Simulation summary

CoCr₂Te₄, film, in (001) orientation,, about 12 Å thick (on the ordered crystal's own axes)
functional: r2SCAN meta-GGA
net spin moment: 1.06 μB per atom

TiNb3C2N2 (space group R3m), Se substituting for C (next to 3 Nb and 3 Ti), 1 in 8
functional: r2SCAN+D3(BJ)
density of states within about 0.4 eV of the Fermi energy: 0.376 states/eV per atom

MnAlSi (space group P4/nmm), Ga substituting for Al, 1 in 8
functional: HSE06 hybrid DFT
density of states within about 0.4 eV of the Fermi energy: 0.300 states/eV per atom
spin polarisation near the Fermi level: -33.65 %
net spin magnetization integrated over the cell: 26.53 μ_B
maximum site-projected spin moment: 3.614 μ_B

Mg₅VO₆(010) (space group #12), 9.0 Å film
functional: MACE-MPA-0 (machine-learned potential)
γ_surf: 1.48 J m-2

ScGaO₃ (space group #146), neutral Ga-on-Sc antisite (site 1 of 2), 40-atom cell
functional: DSH
calculated widest DOS gap near the Fermi level E_F: 6.888 eV
calculated E_LUMO − E_HOMO: 6.888 eV

Rh₅Pt (space group #189), neutral Pt vacancy, 36-atom cell, Rh-rich
functional: r2SCAN+rVV10
remark: doubtful: it includes the strain energy of another functional's geometry
formation energy: 2.07 eV

Pd2Au5Zn (space group Pbam), Ga substituting for Au (site 3 of 3), 1 in 20
functional: r2SCAN+rVV10
density of states within about 0.4 eV of the Fermi energy: 0.241 states/eV per atom

Ba3MnSn2O9 (space group P-3m1), Bi substituting for Sn, 1 in 4
functional: DFT (PBEsol)
a-axis lattice constant: 5.755 Å
unit-cell parameter c: 7.066 Å
average distance from the dopant site to its 6 nearest neighbors: 2.154 Å
change in average atomic volume: 2.744 %

SrIrZnGa (space group #160), neutral Sr vacancy, 32-atom cell
functional: r2SCAN+rVV10
density of states within about 0.4 eV of the Fermi energy: 0.451 states/eV per atom

CoTeI, 2D slab
functional: HISS
calculated widest DOS gap near the Fermi level E_F: 1.832 eV
calculated E_LUMO − E_HOMO: 1.832 eV

RbKAgP (space group #38), neutral Ag-on-Rb antisite, 32-atom cell
functional: r2SCAN meta-GGA
mean radial shift ⟨Δr⟩ of the defect's first neighbours (negative if inward): -0.143 Å
largest displacement of a host atom: 0.631 Å

In₆TeS₃Se₂ (space group #8)
functional: PET-OMAD-S+D3(BJ) (machine-learned potential)
formation energy: -0.46 eV per atom

SrMg4Ga2 (space group Cmmm)
functional: MS0
remark: doubtful: it includes the strain energy of another functional's geometry
formation energy: -0.23 eV per atom

MgZr2N (space group R3m), (11-20) surface, 8.2 Å film
functional: DFT (PBEsol)
γ_surf: 1.76 J m-2

BeGeN2 (space group I-42d), (110) surface, 8.9 Å film
functional: r2SCAN+SOC
IP: 6.20 eV

TaNb4VN6 (space group R3), neutral V-on-Ta antisite, 48-atom cell, from the pure elements
functional: BEEF-vdW
remark: doubtful: it includes the strain energy of another functional's geometry
formation energy: 0.19 eV

beta-mercury sulfide (space group #216), Pb atom occupying a Hg lattice site, 12.5% Pb
functional: HSE06 hybrid DFT
calculated widest DOS gap near the Fermi level E_F: 0.203 eV
calculated E_LUMO − E_HOMO: 0.203 eV
observed: HgS (F-43m): optical gap 0.54 eV (film, absorption edge from transmission and reflection)

MgTi₂Pd₄Zn (space group #166), neutral Pd-on-Mg antisite, 32-atom cell
functional: N12
density of states within about 0.4 eV of the Fermi energy: 0.920 states/eV per atom

MgNbOsGa (space group #216)
functional: DFT (PBEsol)
electron effective mass: 0.33 mₑ

SrNiAgGe(100) (space group #129), 4.0 Å film
functional: DFT-LDA
density of states within about 0.2 eV of the Fermi energy: 0.858 states/eV per atom

Sr₄Ag₄Te₃SBr₄ (space group #107)
functional: r2SCAN meta-GGA
direction-averaged hole mass m_h (harmonic mean): 0.656 mₑ

ZrFeNi₂Pd₂ (space group #44)
functional: LAK
density of states within about 0.4 eV of the Fermi energy: 0.715 states/eV per atom
spin polarisation near the Fermi level: -55.30 %
maximum site-projected spin moment: 3.297 μ_B

FePt₃Ni₈ (space group #10), neutral Fe-on-Pt antisite (next to 2 Fe and 10 Ni), 24-atom cell, from the pure elements
functional: r2SCAN meta-GGA
formation energy: 0.42 eV

wolframite-type nickel tungstate, Ru atom occupying a Ni lattice site, 1 in 4
functional: r2SCAN meta-GGA
remark: not the ground state
net spin magnetization integrated over the cell: 6 μ_B
maximum site-projected spin moment: 1.665 μ_B

CaPt₂Ga₂(100) (space group #139), 6.1 Å film
functional: HSEsol
calculated band gap E_g: 0.00 eV

karelianite (vanadium sesquioxide)
functional: r2SCAN+D3(BJ)
density of states within about 0.2 eV of the Fermi energy: 0.516 states/eV per atom
spin polarisation near the Fermi level: 100 %
maximum site-projected spin moment: 1.654 μ_B
observed: ordered moment 1.2 μB (for V)

BaZnGa (space group #194), Sr atom occupying a Ba lattice site, 1 in 8
functional: r2SCAN meta-GGA
a-axis lattice constant: 4.391 Å
unit-cell parameter c: 10.18 Å
average distance from the dopant site to its 12 nearest neighbors: 3.554 Å
change in average atomic volume: -1.288 %

CaMn₂NAs (space group #63), neutral B interstitial, 30-atom cell, from the pure elements
functional: DFT (PBEsol)
remark: doubtful
formation energy: 1.84 eV

Zr3Fe2Ir (space group P4/mmm), (110) surface, 6.8 Å film
functional: HSE06 hybrid DFT
density of states within about 0.2 eV of the Fermi energy: 0.416 states/eV per atom
spin polarisation near the Fermi level: -12.18 %
maximum site-projected spin moment: 2.915 μ_B

A15 trimolybdenum silicide (space group #223), La atom occupying a Mo lattice site, 1 in 24
functional: DFT (PBEsol)
density of states within about 0.4 eV of the Fermi energy: 0.517 states/eV per atom

NaLiMnBr₂Cl₂ (space group #6)
functional: HSE06 hybrid DFT
mean atomic volume: 24.5 Å^3/atom

Ag₃ICl₂Br₆ (space group #12)
functional: r2SCAN meta-GGA
mean I–neighbor distance (2 nearest neighbors): 2.715 Å
mean Cl–neighbor distance (2 nearest neighbors): 2.476 Å